Calculated properties

crystal  symmetry  system  theory  remark  result  expt.
monoclinic As₂CS₃Y₆  C2/m, monoclinic  constrained to the Y₆CP₂S₃ lattice  r2SCAN meta-GGA  -  DOS near EF (about ±0.4 eV) 0.246 states/eV per atom  -
CuAl2-type FeSn₂  -  -2.4% (001) biaxial strain  r2SCAN+rVV10  doubtful  volume 18.3 A^3/atom  unstrained FeSn2 (I4/mcm): volume 18.97 Å³/atom (diffraction)
trigonal C₄CrMoSi₂  P3m1, trigonal  -  PET-OMat-S (machine-learned potential)  without LO-TO splitting  highest phonon wavenumber at q = 0 (without LO–TO splitting) 776 cm^-1  -
monoclinic Ba₂InTe₄  P2₁/m, monoclinic  -  r2SCAN meta-GGA  -  calculated band gap 0.00 eV  -
trigonal Co₄Ni₃Pt  P3m1, trigonal  -  PET-OMat-S (machine-learned potential)  -  VRH shear modulus G 91.75 GPa; polycrystalline Young's modulus (Hill) 239.3 GPa; stiffness matrix element C11 355.7 GPa; stiffness matrix element C12 153.7 GPa; stiffness matrix element C13 113.2 GPa; stiffness matrix element C33 360.8 GPa  -
hexagonal BCFe₂  P6̄m2, hexagonal  -  SevenNet-l3i5 (machine-learned potential)  -  stiffness matrix element C44 221.5 GPa; νH 0.273; longitudinal acoustic velocity (polycrystalline average) 9.258 km/s; isotropic aggregate VS 5.174 km/s; Debye characteristic temperature from elastic data 853.0 K  -
orthorhombic Co₂GeMoSi₂Ti₃  Ima2, orthorhombic  -  MACE-MPA-0 (machine-learned potential)  -  ΔHf -0.70 eV atom⁻¹  -
tetragonal AgCdCuSiTe₄  I4̄, tetragonal  -  DFT-LDA  -  ΔHf -0.11 eV atom⁻¹  -
Ta2Mo9  C2/m  +0.75% shear strain between [001] and [010]  r2SCAN meta-GGA  -  mean nearest-neighbor separation 2.722 angstrom; shortest Ta nearest-neighbour distance 2.769 angstrom; longest Ta–X distance (X = first-shell neighbor) 2.790 angstrom  -
Sr2RhAl  R3m  -  MS-PBEl  -  calculated band gap 0.00 eV  -
tetragonal BCu₂InTe₄  I4̄, tetragonal  -  DFT-LDA  -  calculated band gap 0.61 eV  -
tetragonal Co₂Lu₂O₃Se₂  I4/mmm, tetragonal  -  r2SCAN meta-GGA  not the ground state; doubtful  volume 15.2 A^3/atom  -
triclinic C₈H₅ClN₄  P1̄, triclinic  -0.5% (001) biaxial strain  r2SCAN meta-GGA  -  calculated Eg (direct) 3.022 eV  -
tetragonal Bi₂OPb₄  I4/mmm, tetragonal  -  MVS  -  DOS near EF (about ±0.2 eV) 0.163 states/eV per atom  -
tetragonal HfSi₄TiZr₄  P4/m, tetragonal  -  HSE06 hybrid DFT  -  DOS near EF (about ±0.2 eV) 0.600 states/eV per atom  -
trigonal Mn₅S₆  P3̄1c, trigonal  -  r2SCAN meta-GGA  not the ground state  volume 18.2 A^3/atom  -
monoclinic Ag₄Al₃Co  Pm, monoclinic  constrained to the CoAg₄Cu₃ lattice  DFT (PBEsol)  -  mean nearest-neighbor separation 2.553 angstrom; average distance from the Al site to its 12 nearest neighbors 2.697 angstrom  -
Ru3Co2  I4/mmm  +2.4% uniaxial strain along [001]  r2SCAN-L  doubtful  net spin moment 0.60 μB/atom  -
orthorhombic LaLi₂Ni  Cmcm, orthorhombic  constrained to the Mg₂LaNi lattice  r2SCAN meta-GGA  -  mean nearest-neighbor separation 2.749 angstrom; average distance from the Li site to its 12 nearest neighbors 3.153 angstrom  -
CoCu6Al  P4/mmm  -  r2SCAN meta-GGA  doubtful: it includes the strain energy of another functional's geometry  ΔHf -0.04 eV atom⁻¹  -
Pd2Au2Sn  P3m1  -  OFR2  -  calculated band gap 0.00 eV  -
tetragonal Ca₂ClFeO₃  P4/nmm, tetragonal  +1% (001) biaxial strain  r2SCAN meta-GGA  -  volume 14.5 A^3/atom  unstrained Ca2ClFeO3 (P4/nmm): volume 14.44 Å³/atom (diffraction)
WRu2Ni3Al4  P4mm  +1% uniaxial strain along [110]  DFT (PBEsol)  -  volume 12.7 A^3/atom  -
tetragonal AsLaO₄  I4₁/amd, tetragonal  -3% (001) biaxial strain, out-of-plane dimension fixed  r2SCAN meta-GGA  doubtful: two programs disagree under PBEsol  E(ε) − E(0) 24.74 meV atom⁻¹  -
rhombohedral HgIn₄P₄Se  R3m, rhombohedral  -  PET-OMat-S (machine-learned potential)  -  ΔHf -0.23 eV atom⁻¹  -
tetragonal FeIr₂W  P4/mmm, tetragonal  constrained to the NbFeIr₂ lattice  DFT (PBEsol)  -  stiffness matrix element C13 217.4 GPa; stiffness matrix element C33 526.7 GPa; stiffness matrix element C44 239.8 GPa; largest atomic spin magnetic moment 0.000 Bohr magnetons; νH 0.233; longitudinal acoustic velocity (polycrystalline average) 5.512 km/s  -
C18H14O2Se2  P-1  -0.75% biaxial strain in the (010) plane  r2SCAN+D3(BJ)  -  volume 10.5 A^3/atom  -
orthorhombic CdCu₂GeSe₂Te₂  Fmm2, orthorhombic  -  PET-MAD-S 1.6 (machine-learned potential)  -  lowest zone-center optical phonon frequency (negative if imaginary) 43.76 cm^-1  -
orthorhombic La₂SbTe  Imma, orthorhombic  -  r2SCAN meta-GGA  -  DOS near EF (about ±0.4 eV) 0.451 states/eV per atom  -
SnSiC2  Pmm2  -  r2SCAN+rVV10  -  DOS near EF (about ±0.2 eV) 0.303 states/eV per atom  -
alpha-Bi₂O₅Se  -  -  DD-RSH-CAM  -  calculated Eg (direct) 4.878 eV  -
monoclinic SeSnTeZn  Cc, monoclinic  -  DFT (PBEsol)  doubtful: the gap is so narrow that the bands may be inverted  harmonic mean of the directional hole effective masses 0.279 m0  -